* CoNiCl6 (P-31m, No. 162): vdW-DF-cx cell volume per atom 20.1 A^3/atom
* ZrSnS2Se2 (P3m1, No. 156): rev-vdW-DF2 cell volume per atom 24.2 A^3/atom
* HfZrVTe6 (Cm, No. 8): rVV10 cell volume per atom 29.9 A^3/atom
* FeZn13 (C2/m), +1.2% biaxial strain in the (001) plane: DFT-PBEsol cell volume per atom 13.9 A^3/atom [measured: unstrained FeZn13 (C2/m): volume 14.66 Å³/atom (293 K, diffraction)]